{"compound": "monoclinic AsSe₂", "space_group": "C2", "method": "G0W0@r2SCAN", "calculated band gap by G0W0 [eV]": 1.22}
{"compound": "tetragonal CdInAlTe₄", "space_group": "I4̄", "method": "G0W0@r2SCAN", "calculated band gap by G0W0 [eV]": 2.44}
{"compound": "rhombohedral ordered ZnSe₀.₇₅S₀.₂₅", "space_group": "R3m", "method": "G0W0@r2SCAN", "calculated band gap by G0W0 [eV]": 2.84}
{"compound": "orthorhombic BiGaS₃", "space_group": "Ama2", "method": "G0W0@r2SCAN", "calculated band gap by G0W0 [eV]": 2.66}
{"compound": "monoclinic Mg₅ZnO₆", "space_group": "C2/m", "system": "atoms: as cut", "method": "G0W0@r2SCAN", "calculated band gap by G0W0 [eV]": 6.78}
{"compound": "triclinic Sr₃Ge₂B₆O₁₆", "space_group": "P1̄", "method": "G0W0@r2SCAN", "calculated band gap by G0W0 [eV]": 8.08}
{"compound": "Mg2Ga2O5", "space_group": "Ima2", "method": "G0W0@r2SCAN", "calculated band gap by G0W0 [eV]": 4.68}
{"compound": "tetragonal Ir₄Si₅", "space_group": "P4̄c2", "method": "G0W0@r2SCAN", "calculated band gap by G0W0 [eV]": 0.61}
{"compound": "cubic Sc₄C₃", "space_group": "I4̄3d", "system": "atoms: as cut", "method": "G0W0@r2SCAN", "calculated band gap by G0W0 [eV]": 0.99}
{"compound": "triclinic ordered Ga₀.₅Al₁.₅O₃", "space_group": "P1̄", "method": "G0W0@r2SCAN", "calculated band gap by G0W0 [eV]": 7.05, "measured": "Ga0.5Al1.5O3 (alloy, R-3c): band gap 7.88 eV (film, XPS energy-loss onset)"}
{"compound": "trigonal InSiS₃", "space_group": "P3̄1m", "method": "G0W0@r2SCAN", "calculated band gap by G0W0 [eV]": 2.27}
{"compound": "rhombohedral LiNbF₆", "space_group": "R3̄", "method": "G0W0@r2SCAN", "calculated band gap by G0W0 [eV]": 9.82}